{"formula": "Ta12HfO29", "sg": "I-4m2", "xc": "r2SCAN meta-GGA", "net magnetic moment μ [Bohr magnetons per atom]": 0.00}
{"formula": "C15 Ir2Sc", "sg": "Fd-3m", "xc": "r2SCAN meta-GGA", "average volume per atom [Å³ per atom]": 16.6, "expt.": "volume = 16.53 Å³/atom (diffraction)"}
{"formula": "GaInCl6", "sg": "P312", "xc": "r2SCAN+rVV10", "maximum zone-center phonon frequency without the nonanalytic correction [cm-1]": 300, "frequency of the most intense Raman mode in the 120–400 cm⁻¹ range [cm-1]": 281, "Raman efficiency of the most intense line between 120 and 400 cm⁻¹ [10⁻⁹ per cm and steradian]": 220.9, "total Raman efficiency S_tot in the 120–400 cm⁻¹ window without LO lines [10⁻⁹ per cm and steradian]": 435.4, "area of the strongest Raman peak at 120–400 cm⁻¹ normalized to the total area above 50 cm⁻¹ (LO phonons omitted) [%]": 49}
{"formula": "GaTl2LiF6", "sg": "R-3m", "xc": "r2SCAN meta-GGA", "crystallographic density Dx [g/cc]": 7.04, "decomposition energy (negative if stable) [meV/atom]": -10, "cohesive energy [eV/atom]": 4.01}
{"formula": "PdMgAs", "sg": "Pnma", "xc": "r2SCAN meta-GGA", "net magnetic moment μ [Bohr magnetons per atom]": 0.00}
{"formula": "ScAcO3", "sg": "R-3c", "xc": "r2SCAN meta-GGA", "average volume per atom [Å³ per atom]": 13.9}
{"formula": "NaTa3O7", "sg": "I-4m2", "xc": "r2SCAN+rVV10", "smallest principal plasma frequency ħω_p [eV]": 0.61, "planar-surface αs [%]": 48, "plasmonic quality factor −ε1/ε2 at 633 nm": 0.10, "R at 633 nm [%]": 42, "visible light transmittance of a film 10 nm thick [%]": 68, "polarization contrast in reflectance at 633 nm [points]": 17}
{"formula": "Sn3AgP4", "sg": "Pm-3m", "case": "(110) facet", "xc": "DFT (PBEsol)", "work function [eV]": 4.37}
{"formula": "Rb2SeBr6", "sg": "Fm-3m", "xc": "r2SCAN+rVV10", "net magnetic moment μ [Bohr magnetons per atom]": 0.00}
{"formula": "VBr2", "sg": "P-3m1", "xc": "r2SCAN+U+rVV10", "minimum splitting between the top two valence bands near the VBM [eV]": 0.01, "minimum eigenvalue of the hole effective-mass tensor [m0]": 4.89, "maximum eigenvalue of the hole effective-mass tensor [m0]": 6.35, "VB1–VB2 splitting at the VBM [eV]": 0.12}
{"formula": "GaBaSbO", "sg": "Pmn2_1", "case": "spin polarization neglected", "xc": "r2SCAN meta-GGA", "crystallographic density Dx [g/cc]": 5.45, "cohesive energy [eV/atom]": 4.16}
{"formula": "CdMg3", "sg": "I4/mmm", "xc": "r2SCAN meta-GGA", "planar-surface αs [%]": 12, "plasmonic quality factor −ε1/ε2 at 250 nm": 5.94, "R at 250 nm [%]": 88, "visible light transmittance of a film 10 nm thick [%]": 22, "polarization contrast in reflectance at 250 nm [points]": 1}